According to DFT-PBEsol, BeAl2Te3Se (P1) has a volume of 26.6 Å³/atom.
At the DFT-PBEsol level, Na2InSbIBr5 (P1, No. 1) shows a volume of 33.8 Å³/atom.
According to mBEEF, Lu2N (R-3m) has a volume of 18.5 Å³/atom.
According to DFT-r2SCAN, TaNbGe2Si2 (Amm2) has a volume of 15.4 Å³/atom.
According to DFT-PBEsol, cobalt germanide (Co4Ge) (I4/m, No. 87) has a volume of 10.8 Å³/atom.
According to DFT-r2SCAN, intermetallic Nb5Cu (Cmmm, No. 65) has a volume of 17.0 Å³/atom.
According to optB88-vdW, arsenopyrite-type FeAsSe has a volume of 16.4 Å³/atom.
According to DFT-PBEsol, intermetallic V2Ru3 (I4/mmm, No. 139) has a volume of 13.3 Å³/atom.
At the optB88-vdW level, intermetallic Pt5Au (P4/mmm, No. 123) shows a volume of 16.1 Å³/atom.
According to MACE-MPA-0 (machine-learned potential), ordered ScTa0.5Nb0.5Ge (P-4m2, No. 115) has a volume of 19.0 Å³/atom.
At the DFT-PBEsol level, intermetallic Ta2CrFe (Fm-3m, No. 225) shows a volume of 14.0 Å³/atom.
At the DFT-PBEsol level, ordered GaP0.25As0.75 (Amm2, No. 38) shows a volume of 22.0 Å³/atom.
According to MACE-MPA-0 (machine-learned potential), intermetallic Nb10AgAu (C2/m, No. 12) has a volume of 18.1 Å³/atom.
At the DFT-r2SCAN level, calcium bismuth oxide (Ca4Bi2O) (I4/mmm, No. 139) shows a volume of 26.6 Å³/atom.
According to DFT-r2SCAN, tantalum vanadium nitride (Ta4V2N3) (C2/m, No. 12) has a volume of 12.4 Å³/atom.
At the DFT-HSE06 level, intermetallic Mg2Zn3Al (R-3m, No. 166) (ε_biax = -1.6% in the (0001) plane) shows a volume of 17.0 Å³/atom.
At the DFT-r2SCAN level, sodium lithium rhodium chloride (Na2LiRhCl6) (R3, No. 146) shows a volume of 23.6 Å³/atom.
According to DFT-HSE06, intermetallic ZrSc3In2Al2 (I4mm, No. 107) has a volume of 20.7 Å³/atom.
According to DFT-PBEsol, magnesium copper phosphide (MgCuP) (P63mc, No. 186) has a volume of 14.7 Å³/atom.
At the DFT-r2SCAN level, molybdenum tungsten oxide (MoWO3) (R3c, No. 161) shows a volume of 10.5 Å³/atom.
At the DFT-r2SCAN level, Ga3Sb3Te4Se2 (P-1, No. 2) shows a volume of 27.9 Å³/atom.
According to SevenNet-0 (machine-learned potential), intermetallic Au2NiAg3In2 (C222, No. 21) has a volume of 18.0 Å³/atom.
According to DFT-r2SCAN, scandium copper germanide (ScCuGe) (P-62m, No. 189) has a volume of 16.1 Å³/atom.
At the OFR2 level, intermetallic Ti4CuZn (P4/mmm, No. 123) shows a volume of 15.4 Å³/atom.
According to DFT-PBEsol, ordered MgS0.2Se0.8 (Immm, No. 71) (pressurized to 2 GPa) has a volume of 19.1 Å³/atom.
At the PET-OMat-S+D3(BJ) (machine-learned potential) level, gold aluminum sulfide (AuAlS2) (Ibam, No. 72) shows a volume of 20.8 Å³/atom.
At the HSE06+D3(BJ) level, hafnium titanium selenide (Hf2TiSe6) (R-3, No. 148) shows a volume of 22.6 Å³/atom.
According to SevenNet-0 (machine-learned potential), strontium aluminum oxide (Sr2AlO4) (I4/mmm, No. 139) has a volume of 13.3 Å³/atom.
According to MACE-MPA-0 (machine-learned potential), Cs2RbBr3 (P-3m1) has a volume of 47.2 Å³/atom.
At the PET-OMat-S (machine-learned potential) level, Cu3Au-type CrPt3 (ε_biax = +0.75% in the (001) plane) shows a volume of 15.0 Å³/atom. In the lab, unstrained CrPt3 (Pm-3m) shows a volume of 14.52 Å³/atom (diffraction).
According to PET-MAD-S 1.6 (machine-learned potential), Ag2HgSnS3Te (Cm, No. 8) has a volume of 26.5 Å³/atom.
At the OFR2 level, WAl3 (P4/mmm) shows a volume of 15.4 Å³/atom.